DFT results

According to DFT-r2SCAN, MgNi5P2 [Immm, orthorhombic] has an enthalpy of formation of -0.5 eV/atom. According to MS-PBEl, Fe2Ru3CoAl6 [Amm2, orthorhombic] (remark: doubtful: it includes the strain energy of another functional's geometry) has an enthalpy of formation of -0.6 eV/atom. According to MS2, TiBr2I [Ama2, orthorhombic] (remark: doubtful: it includes the strain energy of another functional's geometry) has an enthalpy of formation of -1.3 eV/atom. According to DFT (LDA), PdSn4 [P4/nbm, tetragonal] (remark: doubtful: it includes the strain energy of another functional's geometry) has an enthalpy of formation of -0.3 eV/atom. As measured, PdSn4 (Ccce) has a formation enthalpy of -135 kJ/mol. At the r2SCAN+D3(BJ) level, ZnBi2F8 [C2/m, monoclinic] shows an enthalpy of formation of -2.6 eV/atom. According to MACE-MPA-0 (machine-learned potential), Ta2WGe6 [C222, orthorhombic] has an enthalpy of formation of -0.1 eV/atom. At the SOGGA level, Na2CuAs [Cmcm, orthorhombic] shows an enthalpy of formation of -0.3 eV/atom. At the r2SCAN+D3(BJ) level, HfTi2O [Cmmm, orthorhombic] shows an enthalpy of formation of -1.6 eV/atom. At the LAK level, CaMgCu4Si2Se6Te2 [Cm] (remark: doubtful: it includes the strain energy of another functional's geometry) shows an enthalpy of formation of -0.6 eV/atom. According to MACE-MPA-0 (machine-learned potential), BaAl2Ga2O7 [P63/m, hexagonal] has an enthalpy of formation of -2.7 eV/atom. At the DFT-PBEsol level, K2MgZrSe2S2 [P2/m, monoclinic] shows an enthalpy of formation of -1.4 eV/atom. According to r2SCAN+D3(BJ), AgCdHgAlS4 [Ama2] (remark: doubtful: it includes the strain energy of another functional's geometry) has an enthalpy of formation of -0.7 eV/atom. At the DFT-r2SCAN level, Pt5Cu6Zn [Immm, orthorhombic] shows an enthalpy of formation of -0.2 eV/atom. At the r2SCAN+rVV10 level, zinc-blende HgSe [F-43m] shows an enthalpy of formation of -0.2 eV/atom. When it is measured, the formation enthalpy is -58 kJ/mol (α, 298 K, average of high-temperature measurements, third law vapour pressure). At the DFT-PBEsol level, BaAgCuS2 [Cmme, orthorhombic] shows an enthalpy of formation of -0.9 eV/atom. At the rev-vdW-DF2 level, Ir2I5Br [Cm, monoclinic] shows an enthalpy of formation of -0.4 eV/atom. At the DFT-HSE06 level, CsPbTlCl6 [P312, trigonal] shows an enthalpy of formation of -1.2 eV/atom. At the MACE-MPA-0 (machine-learned potential) level, RuRhCr2P4 [Pm, monoclinic] (remark: not the ground state) shows an enthalpy of formation of -0.6 eV/atom. At the PET-OMAD-S (machine-learned potential) level, ScZrSnC [P63mc, hexagonal] shows an enthalpy of formation of -0.8 eV/atom. At the SOGGA11 level, Be2Ge2PSbAs2 [P1, triclinic] (remark: doubtful: it includes the strain energy of another functional's geometry) shows an enthalpy of formation of -0.1 eV/atom. According to r2SCAN+D3(BJ), Lu2SnCl2 [P-3m1, trigonal] has an enthalpy of formation of -1.6 eV/atom. At the r2SCAN+SOC level, Ag3Sn4 [C2/m, monoclinic] (remark: doubtful: it includes the strain energy of another functional's geometry) shows an enthalpy of formation of 0.1 eV/atom. According to DFT-PBEsol, CoNi3Pt4 [P1, triclinic] has an enthalpy of formation of -0.1 eV/atom. According to SevenNet-0 (machine-learned potential), pyrite-type PbO2 [Pa-3] has an enthalpy of formation of -0.8 eV/atom. Measurements on PbO2 (plattnerite, P42/mnm) find a formation enthalpy of -277.4 kJ/mol, or -0.9584 eV/atom (298.15 K).